Simulation summary

Task: estimate the SevenNet-l3i5+D3(BJ) (machine-learned potential) result for tetragonal ScB₂AlN₄ (#111).
Answer: heat of formation -0.9 eV/atom

Q: What does PBEsol give for ZrTaC2 (P4/mmm) (+4.5% shear strain between [001] and [110])?
A: The electronic DOS in a window of about ±0.2 eV centered on the Fermi energy is 0.283 states/eV per atom, the average Fermi velocity is 7.405 10⁵ m/s, the strain energy is 12.99 meV atom⁻¹ and the shearing stress (τ) is 7.989 GPa.

Q: What does r2SCAN+rVV10 give for hexagonal Ga₂BiBr (#187) (remark: doubtful: it includes the strain energy of another functional's geometry)?
A: The heat of formation is -0.2 eV/atom.

Q: What does r2SCAN give for tetragonal Re₂AgAl (#123)?
A: The calculated VBM–CBM gap is 0.0 eV.

Q: What does r2SCAN+rVV10 give for orthorhombic AlBNSb (#25)?
A: The electronic DOS in a window of about ±0.2 eV centered on the Fermi energy is 0.226 states/eV per atom and the average Fermi velocity is 7.643 10⁵ m/s.

Q: What does PBEsol give for cubic TiIn (#221)?
A: The average Fermi velocity is 2.367 10⁵ m/s and the spin polarization near E_F is 4.53 %.

Q: What does PET-OMAD-S (machine-learned potential) give for monoclinic MgPb₄S₃Se₂ (#8)?
A: The heat of formation is -0.7 eV/atom.

Task: estimate the PBEsol result for hexagonal SnSi₂ (#191) (remark: doubtful: it relaxed to a cell whose proportions differ from the given one's by over 8%).
Answer: atomic volume 20 A^3/atom

Q: What does PET-MAD-S 1.6 (machine-learned potential) give for rhombohedral Sn₃CSi (#160)?
A: The bulk modulus B_0 is 45 GPa.

As measured, ZrO2 (P42/nmc) has a band gap of 5.8 eV (tetragonal).
Task: estimate the PBE0@PBE result for tetragonal zirconium oxide (#137).
Answer: calculated VBM–CBM gap 6.8 eV

Q: What does PBE give for W2MoC2Si (Amm2)?
A: The electronic DOS in a window of about ±0.2 eV centered on the Fermi energy is 0.430 states/eV per atom.

Q: What does PBEsol give for Ruddlesden-Popper Ba2SnO4 (I4/mmm) (+1.5% biaxial strain in the (110) plane) (remark: without LO-TO splitting)?
A: The highest optical phonon frequency at Γ is 601 cm⁻¹.

Q: What does PBEsol give for orthorhombic W₂GeSi₃ (#65) (at 2.5 GPa)?
A: The unit-cell parameter a is 4.550 Å, the cell length b is 7.880 Å, the c-axis lattice parameter is 9.102 Å, the crystal density is 10.68 g/cm3, the mean nearest-neighbour (NN) spacing is 2.595 Å and the minimum distance from Si to its nearest neighbors is 2.583 Å.

Task: estimate the PBEsol result for ZrSi5C6 (P3m1).
Answer: electron band mass 0.32 mₑ

Task: estimate the r2SCAN+rVV10 result for monoclinic Th₂N₂BrCl (#11) (ε_biax = +3% in the (001) plane, all other strains zero).
Answer: electron band mass 0.76 mₑ

Task: estimate the PBE result for NdV4FeTl7 (Imm2).
Answer: heat of formation 0.3 eV/atom

Q: What does PET-OMat-S (machine-learned potential) give for rhombohedral Co₃In₂Te₂ (#166)?
A: The bulk modulus B_0 is 71 GPa.

Q: What does SevenNet-l3i5+D3(BJ) (machine-learned potential) give for rhombohedral TiYLu₂O₆ (#155) (remark: without LO-TO splitting)?
A: The highest optical phonon frequency at Γ is 611 cm⁻¹.

As measured, InP (F-43m) has a shear modulus of 34 GPa and a Young's modulus of 89 GPa. As measured, InP (zincblende, F-43m) has a Poisson's ratio of 0.369 (300 K, stress and strain within {111} plane; derived from measured elastic constants, ultrasonic wave velocity).
Q: What does PET-MAD-S 1.6 (machine-learned potential) give for rock-salt indium(III) phosphide (#225)?
A: The Voigt–Reuss–Hill shear modulus is 49.91 GPa, the VRH Young's modulus is 123.5 GPa, the c11 is 158.1 GPa, the c12 is 38.45 GPa, the c44 is 44.20 GPa and the Voigt-Reuss-Hill Poisson ratio ν_VRH is 0.237.

Task: estimate the MACE-MPA-0 (machine-learned potential) result for PtRhCo2 (R-3m).
Answer: Voigt–Reuss–Hill shear modulus 112.2 GPa, VRH Young's modulus 289.1 GPa, c11 416.3 GPa, c12 166.5 GPa, c13 127.3 GPa and c33 380.7 GPa

Task: estimate the SevenNet-l3i5 (machine-learned potential) result for pyrite-type cobalt ditelluride (remark: doubtful: it includes the strain energy of another functional's geometry).
Answer: energy relative to the Pnnm phase 20.44 meV atom⁻¹

Experiment gives unstrained BaFCl (P4/nmm) a volume of 23.25 Å³/atom (diffraction).
Q: What does PBE give for matlockite-type BaFCl (P4/nmm) (+0.8% biaxial strain in the (001) plane)?
A: The atomic volume is 24 A^3/atom.

Q: What does PBE give for cubic SiGe₇ (#215) (+1% (110) biaxial strain)?
A: The calculated VBM–CBM gap is 0.0 eV.

Task: estimate the HSEsol result for orthorhombic W₃MoSe₈ (#25).
Answer: calculated VBM–CBM gap 1.3 eV